Simulation summary

As measured, MnFe2O4 (Fd-3m) has an ordered moment of 4.6 μB (spinel, for Mn, 4.2 K, tetrahedral A site, neutron diffraction) and an ordered moment of 3.78 μB (spinel, for Fe, 300 K, octahedral B site, neutron diffraction). With HSE, we obtain for jacobsite (MnFe2O4) a spin moment of Mn of 3.96 μB and a spin moment of Fe of 4.03 μB. Measurements on CdSiP2 (I-42d) find a band gap of 2.2 eV. Calculations on CdSiP2 (I-42d) (on the r2SCAN structure) with LC-ωPBE yield a computed band gap of 6.30 eV. Calculations on Sr2Si5N8 (Pmn2_1, orthorhombic) with r²SCAN yield a lattice constant a of 5.707 Å, a lattice constant b of 6.834 Å and a lattice constant c of 9.331 Å. Measurements on CdSb (Pbca) find a = 6.47 Å (300 K, on the paper's own axes). Calculations on CdSb (Pbca, orthorhombic) with PBE0 yield a lattice constant a of 6.512 Å, a lattice constant b of 8.325 Å and a lattice constant c of 8.647 Å. As measured, Li2SiO3 (Cmc21) has a = 9.394, b = 5.404, c = 4.649 Å (298 K, diffraction, on the paper's own axes). Calculations on Li2SiO3 (Cmc2_1, orthorhombic) with HSEsol yield a lattice constant a of 9.310 Å, a lattice constant b of 5.336 Å and a lattice constant c of 4.628 Å. With rev-vdW-DF2, we obtain for Cr2GeC MAX phase (P63/mmc) an elastic constant C33 of 343 GPa, an elastic constant C44 of 100 GPa and an elastic constant C66 of 78.7 GPa. Calculations on Ti2InC MAX phase with PBE+D3 (remark: without LO-TO splitting) yield a highest zone-center phonon of 650 cm⁻¹. With r²SCAN, we obtain for Pb2(VO)3(SeO3)5 (Pnma, orthorhombic) a spin moment of V of 0.70 μB. Experiment gives MgO (Fm-3m) a highest zone-centre phonon of 396 cm⁻¹ (rocksalt, single crystal, 300 K, infrared spectroscopic ellipsometry). With optB88-vdW, we obtain for B1 MgO (remark: without LO-TO splitting) a highest zone-center phonon of 382 cm⁻¹. When RbOs2O6 (Fd-3m) is measured, the band gap is 0 eV (a metal, no gap). Calculations on beta-pyrochlore RbOs2O6 with PBE0 yield a computed band gap of 0.00 eV. Calculations on magnetite (Fe3O4) with HSEsol yield a computed least direct gap of 0.78 eV. Calculations on Ir3Ge7-type Mo3Sb7 with r²SCAN+rVV10 yield a spin moment of Mo of 0.00 μB. In the lab, TiS3 (P21/m) shows a band gap of 1.0 eV. With G0W0 from HSE06, we obtain for TiS3 (P21/m) (on the r2SCAN+rVV10 structure) a computed least direct gap of 1.29 eV. In experiments on YNi2B2C (I4/mmm), the C33 is 261 GPa (single crystal, 300 K, resonant ultrasound spectroscopy), the C44 is 64.3 GPa (77 K, ultrasonic phase method) and the C66 is 142 GPa (300 K, ultrasound). With vdW-DF-cx, we obtain for YNi2B2C (I4/mmm, tetragonal) an elastic constant C33 of 280 GPa, an elastic constant C44 of 63.2 GPa and an elastic constant C66 of 136 GPa. In the lab, InSb (F-43m) shows a Debye temperature of 200 K (zincblende, from elastic constants). With HSEsol, we obtain for zinc-blende InSb (F-43m, cubic) a Debye temperature of 215 K. In the lab, ScPO4 (I41/amd) shows a = 6.589, c = 5.806 Å (pretulite). Calculations on zircon-type ScPO4 (I41/amd) with optB86b-vdW yield a lattice constant a of 6.598 Å and a lattice constant c of 5.814 Å. Calculations on YNiC2 (Amm2) with r²SCAN0 yield a formation energy of -0.41 eV per atom. With optB88-vdW, we obtain for TiP-type MoC a bulk modulus of 331 GPa. Calculations on layered LiVO2 (R-3m) with r²SCAN+U yield a formation energy of -2.48 eV per atom. With B3LYP, we obtain for K2Sn2S5 (C2/c, monoclinic) a computed least direct gap of 2.71 eV. As measured, AgCd2GaS4 (Pmn21) has a band gap of 2.28 eV (single crystal, 297 K, optical absorption edge). Calculations on wurtz-stannite AgCd2GaS4 (on the r2SCAN structure) with an optimally tuned hybrid with spin-orbit coupling yield a computed least direct gap of 2.66 eV. Experimentally, VB2 (P6/mmm) has a Young's modulus of 510 GPa. Calculations on AlB2-type VB2 (P6/mmm, hexagonal) with RPBE yield an isotropic shear modulus of 233 GPa, an isotropic Young's modulus of 543 GPa, an isotropic Poisson's ratio of 0.168, an elastic constant C11 of 659 GPa, an elastic constant C12 of 115 GPa and an elastic constant C13 of 117 GPa. In the lab, PtAs2 (Pa-3) shows a band gap of 0.8 eV (thermal gap). With HSE06+D3, we obtain for pyrite-type PtAs2 a computed band gap of 0.91 eV. In the lab, Ba3MgTa2O9 (P-3m1) shows a volume of 13.65 Å³/atom (diffraction). Calculations on Ba3MgTa2O9 (P-3m1, trigonal) with GGA-PBE yield a volume of 14.0 Å³ per atom. Experimentally, PbMoO4 (I41/a) has a highest zone-centre phonon of 876 cm⁻¹ (tetragonal wulfenite, powder, Raman spectroscopy). Calculations on wulfenite (PbMoO4) (I4_1/a, tetragonal) with BEEF-vdW (remark: without LO-TO splitting) yield a highest zone-center phonon of 848 cm⁻¹. As measured, OsO2 (P42/mnm) has a cohesive energy of 5.47 eV per atom (heats of formation). With r²SCAN, we obtain for rutile OsO2 a cohesive energy of 5.65 eV per atom. As measured, NaBr (Fm-3m) has a highest zone-centre phonon of 135 cm⁻¹ (film, far-infrared transmission). Calculations on NaCl-type NaBr with GGA-PBE (remark: without LO-TO splitting) yield a highest zone-center phonon of 122 cm⁻¹. When RhSi (P21/c) is measured, the volume is 13.04 Å³/atom (diffraction). Calculations on RhSi (P2_1/c, monoclinic) with B3LYP yield a volume of 13.8 Å³ per atom. With GGA-PBEsol, we obtain for 1T-NiTe2 a magnetic moment of 0.00 μB per atom. Calculations on Mg7Si4O14(OH)2 (C2) with PBE+D3 yield an isotropic shear modulus of 89.6 GPa, an isotropic Young's modulus of 221 GPa and an isotropic Poisson's ratio of 0.235. In the lab, SnTe (Fm-3m) shows a band gap of 0.18 eV (rock salt). With HLE17, we obtain for rock-salt SnTe (on the r2SCAN+rVV10 structure) a computed band gap of 0.58 eV. Experiment gives Sr2(VO)3(SeO3)5 (Pnma) a = 16.921, b = 10.644, c = 9.059 Å (293 K, diffraction, on the paper's own axes). Calculations on Sr2(VO)3(SeO3)5 (Pnma) with PBE+D3 yield a lattice constant a of 16.687 Å, a lattice constant b of 10.689 Å and a lattice constant c of 9.085 Å.